DFT results

GaInO₃ (space group #155) by PBEsol => calculated energy gap 1.37 eV [measured: GaInO3 (β-Ga2O3 type, C2/m): band gap 3.3 eV (approximate)]
CrSi₆Ta₂ (space group #21) by r2SCAN => electronic density of states near the Fermi level (within about 0.2 eV) 0.374 states/eV per atom
C₂N₃Nb₃Ta₂ (space group #38), +2% biaxial strain in the (001) plane, other dimensions held by LAK => calculated energy gap 0.00 eV
AuInNiSn (space group #156) by PBEsol => ΔEf -0.24 eV per atom
Mg₃O₄Zn (space group #47), -3% uniaxial strain along [100], other dimensions held by PBEsol => strain energy per atom 9.562 meV/atom, stress along the uniaxial loading direction (positive for tension) -10.82 GPa
nickel thiophosphate (NiPS₃) (space group #12), +0.5% biaxial strain in the (001) plane by r2SCAN => magnetic moment per atom 0.00 μB/atom
palladium monosilicide (PdSi) (space group #221), at 1.5 GPa by PBE => volume 14.3 Å3/atom [measured: PdSi (Pnma) at ambient pressure: volume 14.65 Å³/atom (diffraction)]
zirconium orthosilicate (ZrSiO₄) (space group #216) by PBEsol => ΔEf -3.03 eV per atom [measured: ZrSiO4 (zircon, I41/amd): formation enthalpy -2034.2 kJ/mol (298.15 K)]
gamma-tin(IV) nitride by PBEsol => ΔEf 0.04 eV per atom
C₂Ca₃Sn₂Zr₃ (space group #115), -1% biaxial strain in the (100) plane by PW91 => electronic density of states near the Fermi level (within about 0.2 eV) 0.498 states/eV per atom
LuNbO₆Pb₂ (space group #123) by AM05 (remark: doubtful: it includes the strain energy of another functional's geometry) => ΔEf -2.30 eV per atom
Ge₃N₈Sn₃ (space group #6), -2.25% biaxial strain in the (001) plane by PET-OMat-S (machine-learned potential) => volume 14.2 Å3/atom
Mg3Cd3S5Se (space group P3m1), +2.25% shear strain between [1-100] and [11-20] by PBE => strain energy per atom 0.688 meV/atom, σ_shear 0.387 GPa
GaN₂Sc (space group #123) by PBE (remark: doubtful) => elastic modulus C44 149.0 GPa, Poisson's ratio (Voigt–Reuss–Hill average) 0.223, aggregate compressional wave velocity VP 8.136 km/s, transverse wave speed cT in a polycrystalline solid 4.856 km/s, θD from the mean sound velocity 724.4 K
LaOF (space group P4/nmm) by PBEsol => calculated energy gap 2.23 eV
Bi₂GeSeTe₃, sheet by r2SCAN (remark: doubtful) => electron affinity (EA) 4.37 eV